Formula, Symmetry, Case, Theory, Average volume per atom [Å³ per atom], lab value
LiInSnO₄, Pmc2₁, -, r2SCAN, 12.1, -
Mn2FePt9, P4/mmm, -, PBE, 15.0, -
Ti₈C₅, R3̄m, uniaxial strain ε = +0.75% along [0001], GFN1-xTB (tight binding), 11.9, -
2H-WSe₂, -, -, rev-vdW-DF2, 20.6, volume 20.15 Å³/atom (diffraction)